formula & symmetry & case & method & remark & result & lab value \\
\hline
Mn4Co5 & I4/mmm, tetragonal & - & hybrid DFT (HSE06) & - & calculated energy band gap 0.00 eV & - \\
MnCoGe & P63/mmc, hexagonal & ε_[11-20] = -0.75%, uniaxial & hybrid DFT (HSE06) & doubtful & energy difference ΔE with respect to the unstrained lattice 0.412 meV per atom; uniaxial stress σ (positive in tension) -1.418 GPa & - \\
ScInTe3 & Cmc21 & -3% uniaxial strain along [100] & HSE06+D3 & - & calculated direct band gap 1.277 eV; energy difference ΔE with respect to the unstrained lattice 5.571 meV per atom; uniaxial stress σ (positive in tension) -1.728 GPa & - \\
SnGe2SiO8 & Cmmm, orthorhombic & - & DFT (LDA) & - & electron band mass 0.26 m_e & - \\
SrAlB2O6 & R-3, rhombohedral & - & MACE-MPA-0 (machine-learned potential) & - & volume 11.5 Å³/atom & - \\
SrCu2O4 & I41/a, tetragonal & [110]–[001] shear strain: +2.4% & DFT-PBEsol & doubtful: two programs disagree under PBEsol & harmonic mean of the directional hole effective masses 5.239 m_e & - \\
MnTi3O8 & R-3m, rhombohedral & - & rev-vdW-DF2 & - & crystallographic density D_x 3.991 g cm⁻³; mean nearest-neighbour distance 1.938 Å; unit cell dimension a 5.916 Å; cell parameter along the c axis 13.45 Å; average Ti-site bond length (6 nearest neighbors) 1.970 Å & - \\
Hf4N2O5 & I4cm & - & hybrid DFT (HSE06) & without LO-TO splitting & ω_max(Γ) 792 cm^-1 & - \\
gamma-tellurium(IV) oxide & P212121, orthorhombic & ε_[001] = +1%, uniaxial & hybrid DFT (HSE06) & - & calculated direct band gap 4.601 eV; median photon energy hν for optical transitions 8.244 eV; energy difference ΔE with respect to the unstrained lattice 0.059 meV per atom; uniaxial stress σ (positive in tension) 0.370 GPa & unstrained TeO2 (alpha-TeO2 (paratellurite), P41212): smallest direct gap 3.79 eV (powder, diffuse reflectance spectroscopy) \\
Ba2MgS2Br2 & I4/mmm, tetragonal & - & r²SCAN+D4 & - & volume 29.1 Å³/atom & - \\
CaFeNiSi2 & I-4m2, tetragonal & - & DFT (LDA) & doubtful: the average over energy may be far from the value at the Fermi level itself, and can even change the other way & D(E) averaged from about 0.2 eV below to about 0.2 eV above E_F 0.521 states/eV per atom & - \\
Pb4Ge3Sn & Cmm2, orthorhombic & - & LAK & - & optical reflectivity at a wavelength of 589 nm 40.64 %; n(589 nm) 3.506; imaginary refractive index (589 nm) 1.823; n(193 nm) 0.737; imaginary refractive index (193 nm) 1.989 & - \\
ZrVCu2Ga4 & P4mm & - & DFT-PBEsol & - & c33 179.4 GPa; c44 75.86 GPa; ν_VRH 0.261; polycrystalline longitudinal sound velocity 5.340 km s⁻¹; transverse wave speed c_T in a polycrystalline solid 3.037 km s⁻¹; Debye temperature from elastic constants 408.6 K & - \\
InAu2Sb & P4/mmm, tetragonal & - & hybrid DFT (HSE06) & doubtful: it includes the strain energy of another functional's geometry & ΔE_f -0.07 eV/atom & - \\
MnZn12 & Im-3, cubic & - & r²SCAN+rVV10 & - & D(E) averaged from about 0.4 eV below to about 0.4 eV above E_F 0.355 states/eV per atom; spin polarization around the Fermi energy -10.19 %; largest local spin magnetic moment μ_spin 3.560 Bohr magnetons & - \\
WMo3S7Se & P3m1 & - & rVV10 & - & bulk modulus K 57 GPa & - \\